Simulation summary

## InMnCu2 (Fm-3m, cubic)
DFT (PBE) results
net spin moment: 0.94 Bohr magnetons per atom
observed: saturation moment per atom 1 μB

## orpiment (diarsenic trisulfide)
OFR2 results
mean atomic volume: 23.8 Å^3/atom
observed: volume 23.14 Å³/atom (diffraction)

## cubic double perovskite strontium aluminum niobate
r²SCANh results
theoretical Eg^dir: 4.37 eV

## CdI2-type ferrous iodide
rev-vdW-DF2 results
mean atomic volume: 30.1 Å^3/atom

## SnSr2S3F2 (Pnma, orthorhombic)
HSEsol results
cell length a: 5.888 Å
unit-cell edge length b: 18.748 Å
lattice constant c: 5.888 Å
observed: a = 5.936, b = 18.842, c = 5.949 Å (diffraction, on the paper's own axes)

## BiCsGeS4 (P21/c, monoclinic)
PBE0 results
theoretical band gap: 3.64 eV
observed: BiCsGeS4 (monoclinic): band gap 2.28 eV

## Hg3Bi2S2Cl8 (C2/m, monoclinic)
PBE0 results
formation enthalpy: -0.80 eV/atom

## cerussite (PbCO3) (Pnma)
HSEsol results
cell length a: 6.071 Å
unit-cell edge length b: 5.135 Å
lattice constant c: 8.453 Å
observed: a = 5.182, b = 8.495, c = 6.144 Å (aragonite type, single crystal, 300 K, Pmcn setting, single-crystal XRD, on the paper's own axes)